With HSE, we obtain for cubic TiPtSi (F-43m, No. 216) a computed direct gap E<sub>g</sub>,dir of 2.669 eV.

With r2SCAN+D3(BJ)-ATM, we obtain for monoclinic CaV<sub>2</sub>O<sub>6</sub> (C2/m, No. 12) ((001) in-plane biaxial strain of -4.5%, no out-of-plane cell relaxation) a computed band gap of 3.3 eV.

Calculations on tetragonal YRu<sub>2</sub>Cu<sub>2</sub>C (P4/mmm, No. 123) with r2SCAN+SOC yield a density of states N(E) averaged over approximately E<sub>F</sub> ± 0.2 eV of 0.661 states/eV per atom.

With HSE, we obtain for tetragonal RuTaO<sub>4</sub> (I4<sub>1</sub>md, No. 109) a C44 of 101.2 GPa, a maximum local spin moment of 0.700 Bohr magnetons, a Poisson's ratio (Voigt–Reuss–Hill average) of 0.325, a polycrystalline longitudinal elastic wave velocity v<sub>l</sub> of 6.783 km/s, a transverse wave speed c<sub>T</sub> in a polycrystalline solid of 3.453 km/s and a Debye temperature from elastic wave velocities of 515.0 K.

With BEEF-vdW, we obtain for monoclinic Au<sub>2</sub>HgSiSSe<sub>3</sub> (Cm, No. 8) a direction-averaged hole mass m<sub>h</sub> (harmonic mean) of 0.525 m_e, a polycrystalline shear modulus in the Voigt-Reuss-Hill approximation of 6.28 GPa, an aggregate Young's modulus Y (VRH) of 16.25 GPa, a Poisson's ratio (Voigt–Reuss–Hill average) of 0.295 and a polycrystalline longitudinal elastic wave velocity v<sub>l</sub> of 1.790 km/s.

Calculations on CsCaP (P-62m) with CAM-B3LYP (remark: doubtful) yield a computed direct gap E<sub>g</sub>,dir of 2.796 eV.

With GGA-PBEsol, we obtain for monoclinic AgBSe<sub>2</sub> (C2/m, No. 12) a volume of 20 A^3/atom.

Calculations on cubic Ag<sub>4</sub>ICl<sub>3</sub> (Pm-3m, No. 221) with RPA@r2SCAN yield a mixing enthalpy with respect to Fm-3m AgCl and Fm-3m AgI of 31.89 meV atom⁻¹.

With PET-OMat-S (machine-learned potential), we obtain for tetragonal BaCa<sub>3</sub>Zn<sub>2</sub> (P4mm, No. 99) (remark: without LO-TO splitting) a highest Γ-point phonon frequency of 163 cm^-1.

With HSE12, we obtain for Ru2CuAl3 (P4/mmm) a wavenumber of the lowest-lying optical phonon at the Brillouin zone centre (negative if imaginary) of 119.0 cm^-1.

With r2SCAN+SOC, we obtain for tetragonal HfPtPdCu (I-4m2, No. 119) ((001) in-plane biaxial strain of +2.4%, no out-of-plane cell relaxation) a computed band gap of 0.0 eV.

With HSE, we obtain for rhombohedral MgY<sub>2</sub>HfO<sub>6</sub> (R-3, No. 148) a computed direct gap E<sub>g</sub>,dir of 6.193 eV.

With r2SCAN+SOC, we obtain for Y2PdAg (P4/mmm) (+2% biaxial strain in the (110) plane) (remark: doubtful) a ⟨v<sub>F</sub>⟩ of 5.136 10⁵ m/s and a strain energy E<sub>s</sub> of 6.043 meV atom⁻¹.

Calculations on A15 Nb<sub>3</sub>Pt with r²SCAN yield a volume of 17 A^3/atom. In the lab, it shows a volume of 16.96 Å³/atom (diffraction).

Calculations on trigonal MgHgSeTe (P3m1, No. 156) with PET-OMat-S (machine-learned potential) yield a volume of 32 A^3/atom.

Calculations on cubic V<sub>3</sub>Sb (Pm-3n, No. 223) (in the unit cell of V<sub>3</sub>Ge) with HSE12s yield a computed band gap of 0.0 eV. In experiments on unstrained V3Sb (A15, Pm-3n), the band gap is 0 eV (a metal, no gap).

Calculations on rhombohedral KB<sub>2</sub>TaO<sub>6</sub> (R-3, No. 148) with DD-r2SCANH yield a computed band gap of 6.9 eV.

With HSE06+D3(BJ), we obtain for triclinic Hf<sub>2</sub>TiSe<sub>3</sub>S<sub>3</sub> (P1, No. 1) a volume of 21 A^3/atom.

With HSE, we obtain for γ''-NbNi<sub>3</sub> a wavenumber of the lowest-lying optical phonon at the Brillouin zone centre (negative if imaginary) of 183.8 cm^-1.

With HSEsol+SOC, we obtain for tetragonal BaAuZnGe<sub>2</sub> (I4mm, No. 107) a computed band gap of 0.0 eV.

With GFN1-xTB (tight binding), we obtain for rhombohedral Ga<sub>2</sub>AlBP<sub>4</sub> (R3m, No. 160) ((11-20) biaxial strain, ε = -2.25%) a volume of 19 A^3/atom.

With r²SCAN, we obtain for Li2ZrP2 (P-3m1) a ΔH<sub>f</sub> of -1.1 eV atom⁻¹.

Calculations on monoclinic BiSbNb<sub>2</sub>O<sub>8</sub> (Cm, No. 8) with r²SCAN yield a volume of 14 A^3/atom.

Calculations on cubic ScAlF<sub>6</sub> (Fm-3m, No. 225) with r²SCAN yield a wavenumber of the lowest-lying optical phonon at the Brillouin zone centre (negative if imaginary) of -35.63 cm^-1, an average high-frequency dielectric constant of 1.998, a directionally averaged long-wavelength refractive index of 1.413 and a birefringence n<sub>∥</sub> − n<sub>⊥</sub> relative to the optic axis of 0.000.

Calculations on hexagonal YScAl<sub>6</sub> (P-6m2, No. 187) with PBEsol+SOC yield a density of states N(E) averaged over approximately E<sub>F</sub> ± 0.2 eV of 0.379 states/eV per atom.

With r²SCAN, we obtain for S1 Sb2 Se1 Te1 (Cc, No. 9) (remark: doubtful) a direction-averaged hole mass m<sub>h</sub> (harmonic mean) of 0.863 m_e.

With OFR2, we obtain for trigonal Ta<sub>2</sub>CN (P-3m1, No. 164) a computed band gap of 0.0 eV.

Calculations on orthorhombic YAlO<sub>3</sub> (Imma, No. 74) (-3% uniaxial strain parallel to [100]) with r²SCAN (remark: without LO-TO splitting) yield a highest Γ-point phonon frequency of 808 cm^-1.

Calculations on orthorhombic Cu<sub>2</sub>CdGeS<sub>2</sub>Te<sub>2</sub> (Fmm2, No. 42) with PET-OMat-S (machine-learned potential) (remark: without LO-TO splitting) yield a highest Γ-point phonon frequency of 292 cm^-1.

With GGA-PBEsol, we obtain for rhombohedral KScTe<sub>2</sub> (R-3m, No. 166) (remark: doubtful) a static dielectric constant κ of 16.

Calculations on B1 GaN (+2% uniaxial strain parallel to [001]) with GGA-PBEsol yield a wavenumber of the lowest-lying optical phonon at the Brillouin zone centre (negative if imaginary) of 107.8 cm^-1 and a κ<sub>lat</sub> ⊥ c at room temperature of 7.289 W m⁻¹ K⁻¹. As measured, GaN (P63mc) has a thermal conductivity of 2 W/(cm K) (single crystal, 1e+18 carriers per cm³, in the basal plane, 298 K, n-type, laser flash).

With HSE06+D3, we obtain for ε-InSe (P-6m2) (+3.38% shear strain between [1-100] and [0001]) a mean NN distance of 2.638 angstrom, a minimum first-shell distance around In of 2.637 angstrom and a maximum first-shell bond length around indium of 2.789 angstrom.